Computed values

[PBEsol] MoWN2 (space group Pmm2): density of states N(E) averaged over approximately EF ± 0.2 eV = 0.508 states/eV per atom, mean magnitude of the group velocity on the Fermi surface = 5.614 10⁵ m/s
[PW91] NbMoRu6 (space group P-6m2): density of states N(E) averaged over approximately EF ± 0.2 eV = 1.242 states/eV per atom
[PBEsol] Cr2CN (space group R-3m), spin-paired calculation: density of states N(E) averaged over approximately EF ± 0.2 eV = 1.400 states/eV per atom, mean magnitude of the group velocity on the Fermi surface = 2.145 10⁵ m/s
[PBE] CuZnS2 (space group P3m1), +3% biaxial strain in the (0001) plane, other dimensions held: density of states N(E) averaged over approximately EF ± 0.2 eV = 0.567 states/eV per atom, mean magnitude of the group velocity on the Fermi surface = 3.326 10⁵ m/s, strain energy per atom = 16.73 meV atom⁻¹, mean biaxial stress (tension positive) = 4.453 GPa
[LDA (VWN)] nickel monosilicide (space group Pmmn), under uniaxial strain of -1.5% in the [100] direction: density of states N(E) averaged over approximately EF ± 0.2 eV = 0.272 states/eV per atom, mean magnitude of the group velocity on the Fermi surface = 5.869 10⁵ m/s
[PBE] Ti2TaCu3 (space group P3m1), at 15 GPa: density of states N(E) averaged over approximately EF ± 0.2 eV = 0.948 states/eV per atom
[BLYP] ruthenium vanadium oxide (RuVO4) (space group Cmmm): density of states N(E) averaged over approximately EF ± 0.2 eV = 0.617 states/eV per atom
[PBE] calcium zirconium palladium phosphide (CaZrPd4P4) (space group C2/m), (100) biaxial strain, ε = -1%: density of states N(E) averaged over approximately EF ± 0.2 eV = 0.345 states/eV per atom, strain energy per atom = 1.456 meV atom⁻¹, mean biaxial stress (tension positive) = -1.409 GPa
[PBE] aluminum ruthenium iron oxide (Al2RuFeO6) (space group C2/m): density of states N(E) averaged over approximately EF ± 0.2 eV = 0.583 states/eV per atom, degree of spin polarisation around EF = -18.73 %, largest local spin magnetic moment μ_spin = 2.912 Bohr magnetons
[PBEsol] Fe2AsCl, 2D sheet: density of states N(E) averaged over approximately EF ± 0.2 eV = 0.469 states/eV per atom, degree of spin polarisation around EF = 38.68 %, largest local spin magnetic moment μ_spin = 2.318 Bohr magnetons
[PBEsol] hexagonal close-packed elemental magnesium, under uniaxial strain of +2.25% in the [11-20] direction: density of states N(E) averaged over approximately EF ± 0.2 eV = 0.418 states/eV per atom, uniaxial normal stress (compression negative) = 0.000 GPa
[WC] lead zirconium ruthenium oxide (Pb2ZrRuO6) (space group C2/m): density of states N(E) averaged over approximately EF ± 0.2 eV = 0.297 states/eV per atom, degree of spin polarisation around EF = -93.34 %, largest local spin magnetic moment μ_spin = 1.325 Bohr magnetons
[PBE] TaSnS2Se2, sheet: density of states N(E) averaged over approximately EF ± 0.2 eV = 0.419 states/eV per atom
[r2SCAN] Ge2S2TeSe, 2D sheet, in-plane εxx = εyy = +0.8%: density of states N(E) averaged over approximately EF ± 0.2 eV = 0.277 states/eV per atom
[rSCAN] nickel: density of states N(E) averaged over approximately EF ± 0.2 eV = 1.288 states/eV per atom, mean magnitude of the group velocity on the Fermi surface = 3.418 10⁵ m/s, degree of spin polarisation around EF = -77.62 %, largest local spin magnetic moment μ_spin = 0.733 Bohr magnetons; vs experiment: ordered moment = 0.6 μB (for Ni, reduced to saturation at 0 K)
[revPBE] ordered CdSe0.2Te0.8 (space group C2/m), keeping the Sn5SeTe4 lattice (remark: doubtful): density of states N(E) averaged over approximately EF ± 0.2 eV = 0.160 states/eV per atom